Simulation summary

1. tetragonal CsCaP [P4/nmm, #129]: PET-OMat-S (machine-learned potential) V/N 35.5 Å³ per atom
2. tetragonal SrAl2Te4 [I422, #97], -1.5% biaxial strain parallel to (001): rVV10 V/N 33.2 Å³ per atom
3. monoclinic titanium nitride (TiN) [Cm, #8]: r²SCAN V/N 10.6 Å³ per atom; vs measured: TiN (Fm-3m): volume = 9.49 Å³/atom (diffraction)
4. tetragonal Mg4CuAg [P4/mmm, #123]: r²SCAN V/N 18.4 Å³ per atom
5. cubic silver arsenate (Ag3AsO4) [P-43n, #218], +1% biaxial strain parallel to (001): GGA-PBEsol V/N 14.2 Å³ per atom; vs measured: unstrained Ag3AsO4 (P-43n): volume = 14.31 Å³/atom (diffraction)
6. rhombohedral CsO3I [R3m, #160]: r²SCAN V/N 20.5 Å³ per atom; vs measured: volume = 20.37 Å³/atom (296 K, diffraction)
7. rhombohedral KNa2BiBr6 [R3, #146]: PET-MAD-S 1.6 (machine-learned potential) V/N 33.8 Å³ per atom
8. orthorhombic WRu2Ag [Ama2, #40]: MACE-MPA-0 (machine-learned potential) V/N 15.0 Å³ per atom
9. tetragonal K2PtF4 [P4/mmm, #123]: PET-MAD-S 1.6 (machine-learned potential) V/N 18.2 Å³ per atom
10. Pt2In2Sn [P-3m1]: r²SCAN V/N 20.5 Å³ per atom
11. monoclinic ordered InAs0.25P0.75 [Cm, #8]: r²SCAN V/N 26.4 Å³ per atom
12. trigonal IrPt2Al2 [P-3m1, #164]: vdW-DF-cx V/N 15.3 Å³ per atom